First-principles data

Task: estimate the VASP (PBEsol, Makov-Payne) result for threefold F beside Ge in ZrO2 at Δμ(O) = −3.7 eV.
Answer: first-electron thermal trap depth below the CBM 1.07 eV, optical trap depth of the first electron 2.36 eV and E_binding 0.0953 eV

Task: estimate the r2SCAN+U result for CoO6Sr2Ta (Fm-3m).
Answer: ρ_calc 7.23 g cm⁻³ and ΔE vs. competing phases -21 meV/atom

Q: What does r²SCAN give for SnNbS2 (P-6m2)?
A: The mean atomic volume is 22.1 A^3/atom.
When SnNbS2 (P63/mmc) is measured, the volume is 20.78 Å³/atom (diffraction).

Q: What does learned potential, on a structure that it relaxed and DFT didn't give for the (10-10) surface of PdPtSb2 (P-3m1)?
A: The C adsorption energy from a machine-learned potential (geometry optimized with that potential, not DFT) is 4.36 eV, the CH3 adsorption energy from a machine learning potential (structure relaxed with that potential, not DFT) is 0.81 eV and the MLIP-predicted ΔE_C* − ΔE_CH3* on a structure relaxed with the MLIP only is 3.56 eV.

Task: estimate the r2SCAN+rVV10 result for the (0001) surface of InSnF3 (R-3) (against: CdTe).
Answer: semilocal ionisation potential IP = E_vac − E_V 5.12 eV and CBM depth below vacuum (semi-local functional) 2.87 eV

Task: estimate the r²SCAN result for CTi2 (Fd-3m).
Answer: mean atomic volume 13.3 A^3/atom

Task: estimate the r2SCAN+rVV10 result for a (0001) slab of 2H beta-GaSe.
Answer: E_surf 0.12 J m-2

Task: estimate the r2SCAN+rVV10 result for Ag4Ba3S5 (R-3m).
Answer: ρ_calc 5.54 g cm⁻³, ΔE vs. competing phases 11 meV/atom and cohesive energy E_c 4.18 eV atom⁻¹

Task: estimate the r²SCAN result for BiCs2F5 (P-1).
Answer: formation enthalpy -2.81 eV atom⁻¹

Q: What does r²SCAN give for Ru2Ir4P3 (I-4m2)?
A: The mean atomic volume is 14.1 A^3/atom.

Q: What does r²SCAN give for TaWSi4 (P6222)?
A: The net magnetic moment μ is 0.00 Bohr magnetons per atom.

Task: estimate the r²SCAN result for MgZnO2 (P4/mmm).
Answer: electronic dielectric permittivity ε_el (r2SCAN meta-GGA) 3.86

Task: estimate the VASP (PBE) result for Si(111) with mixed Br/H/SiH3 termination (1/3 ML each) under +0.5% strain.
Answer: E_graft -0.242 eV per site, ionisation potential I_p 4.95 eV and electron affinity χ_s 4.40 eV

Task: estimate the r²SCAN result for K2Si4O9 (P-3).
Answer: mean atomic volume 16.1 A^3/atom
As measured, K2Si4O9 (P63/m) has a volume of 12.00 Å³/atom (diffraction).

Task: estimate the r2SCAN+rVV10 result for a (10-11) slab of AsCeH (P6_3/mmc).
Answer: E_surf 1.33 J m-2

Task: estimate the DFT code (r2SCAN) result for ZnTe with 10% CdTe, doped with 10^16.67 cm⁻³ P, grown at 700 °C with anion share 0.2.
Answer: log₁₀ of the hole density in cm⁻³ 17.12, log10 of the solubility limit in cm⁻³ 20.04 and chemical-potential supersaturation -1.22 eV

Q: What does r2SCAN+rVV10 give for CsO3Pa (C2/m)?
A: The net magnetic moment μ is 0.00 Bohr magnetons per atom.

Task: estimate the r²SCAN result for a (10-10) slab of InLaPt2 (P6_3/mmc).
Answer: E_surf 1.19 J m-2

Task: estimate the r2SCAN+rVV10 result for Br2F6Na3Ta (P-1).
Answer: ΔE vs. competing phases 30 meV/atom

Q: What does PBE give for a (001) slab of AgBaPtSr (Pmmn)?
A: The work function φ is 1.99 eV.

Q: What does r²SCAN give for N3Na3O (I4/mcm)?
A: The formation enthalpy is -0.61 eV atom⁻¹.

Task: estimate the r2SCAN+rVV10 result for LaMg3P3 (Pnma).
Answer: ρ_calc 3.27 g cm⁻³, ΔE vs. competing phases 41 meV/atom and cohesive energy E_c 3.96 eV atom⁻¹

Q: What does r²SCAN give for Lu5Ni2Sb (I4/mcm)?
A: The net magnetic moment μ is 0.00 Bohr magnetons per atom.

Q: What does PET-OMat, on slabs that it relaxed and DFT didn't give for F3Rh (R-3c)?
A: The mean surface energy γ of the equilibrium morphology, with slab geometries optimised by an ML potential alone is 0.83 J m-2, the Wulff area fraction of the predominant crystal form, from slabs optimized solely with a machine-learned interatomic potential is 78 %, the equilibrium crystal shape (ECS) flatness with MLFF-only slab relaxation is 1, the Wulff shape elongation (slabs relaxed with an MLIP only) is 1.11 and the Wulff shape sphericity from slabs relaxed only with a machine-learned potential is 0.87.